crystal  symmetry  case  functional  remark  result  experiment
HfIrSiTe6  Pmn21  -  r2SCAN+rVV10  -  theoretical density 7.50 g/cc; energy relative to competing phases 200 meV per atom; cohesive energy 4.11 eV per atom; DOS(E_F) 0.38 per eV per atom  -
Ga2Te  C2/m  -  r2SCAN+rVV10  -  average volume per atom 27 Å³/atom  -
La8Ti5ReO24  R-3  -  r2SCAN+U  -  elastic shear modulus 74 GPa; modulus of elasticity in tension 193 GPa  -
AgF4Na  I4/mcm  -  r2SCANh  -  calculated electronic band gap 3.0 eV  -
rubidium tetrafluoroborate (RbBF4)  Pnma  -  r2SCAN meta-GGA  -  formation energy -3.3 eV per atom  formation enthalpy = -1880 kJ/mol (298.15 K, National Bureau of Standards critical evaluation of thermochemical measurements)
In5AlO4  P-1  -  r2SCAN meta-GGA  -  theoretical density 6.65 g/cc; energy relative to competing phases 31 meV per atom; cohesive energy 4.26 eV per atom; DOS(E_F) 0.15 per eV per atom  -
La2O7Pa2  Fd-3m  -  r2SCAN meta-GGA  -  elastic shear modulus 75 GPa; modulus of elasticity in tension 195 GPa  -
F6PdSn  R-3  (01-12)-oriented surface  r2SCAN meta-GGA  -  surface energy γ 0.4 J m-2  -
C28H2O10N28S4  C2/m  -  HSE06+D3  -  calculated electronic band gap 3.3 eV  -
Ba2O6PbW  Fm-3m  -  r2SCAN meta-GGA  -  formation energy -2.5 eV per atom  -
Ca4Y2Mn3Al9  C2/m  (20-1) surface  r2SCAN meta-GGA  -  surface energy γ 1.2 J m-2  -
Ga3Mg4Mn3  Im-3  -  r2SCAN meta-GGA  -  average volume per atom 18 Å³/atom  -
D022 TiAl3  I4/mmm  -  r2SCAN meta-GGA  -  theoretical density 3.42 g/cc; energy relative to competing phases 9 meV per atom; cohesive energy 4.30 eV per atom; DOS(E_F) 0.39 per eV per atom  density = 3.36 g/cm³
Au2Cs2Sn  Fdd2  -  r2SCAN meta-GGA  -  formation energy -0.4 eV per atom  -
CNiV  Pmma  -  r2SCAN meta-GGA  the magnetic order is undecided  magnetization M 0.2 μ_B/atom  -
HfO5Sn3  P21/c  -  r2SCAN+rVV10  -  theoretical density 7.45 g/cc; energy relative to competing phases 44 meV per atom; cohesive energy 5.70 eV per atom  -